Simulation summary

compound & space group & case & measured & theory & computed smallest direct gap [eV] \\
\hline
CuAuRe2O8 & I-4, #82 & - & - & HSE06 hybrid DFT & 1.856 \\
Al2Ga6Te3Se3S2 & Pm, #6 & - & - & PBE+D3 & 0.895 \\
tetragonal BiOCl & - & - & smallest direct gap = 3.5 eV (298 K, optical absorption) & GW (G0W0@PBE) & 3.756 \\
cubic CsPbF3 & Pm-3m, #221 & - & - & GGA-PBEsol & 2.845 \\
NaNO2 & Imm2 & +1.6% uniaxial strain along [001] & unstrained NaNO2 (Imm2): optical gap = 3.22 eV (77 K, optical absorption onset) & HSE06@PBE & 4.554 \\
GaSe & - & sheet, -1.2% biaxial strain in its plane & - & GGA-PBE & 2.196 \\
PF5 & P63/mmc, #194 & shear strain of +6.75% between the [1-100] and [0001] directions & - & HSE06@PBE & 10.09 \\
NbNO & C2/m & - & NbNO (P21/c): optical gap = 2.1 eV (at an unstated temperature, on a film) & PBE0@PBE & 3.875 \\
LaYSc2O6 & Pm, #6 & at 4.5 GPa & - & revPBE & 3.595 \\
monoclinic HfO2 & P21/c, #14 & biaxially strained by +2.4% in the (001) plane, cell otherwise fixed & unstrained HfO2 (monoclinic, P21/c): smallest direct gap = 5.61 eV (powder, 300 K, diffuse reflectance) & HSE06@PBE & 5.932 \\
HfGeSi2O8 & C2, #5 & - & - & GGA-PBEsol & 4.397 \\
MgGeN2 & R3m & - & MgGeN2 (Pna21): band gap = 4.28 eV (film, optical transmittance) & HSE06 hybrid DFT & 1.361 \\
AlIn2N3 & P-3m1, #164 & - & - & HSE06 hybrid DFT & 2.074 \\
Mg2YNbO6 & Cc, #9 & - & - & GGA-PBEsol & 3.516 \\
wurtzite ZnSe & P63mc & +2.4% biaxial strain in the (10-10) plane, other dimensions held & unstrained ZnSe (wurtzite, P63mc): band gap = 2.8 eV (300 K, direct) & PBEsol+D3 & 1.250 \\
InLaNb2O7 & I-4m2, #119 & - & - & GGA-PBEsol & 1.062 \\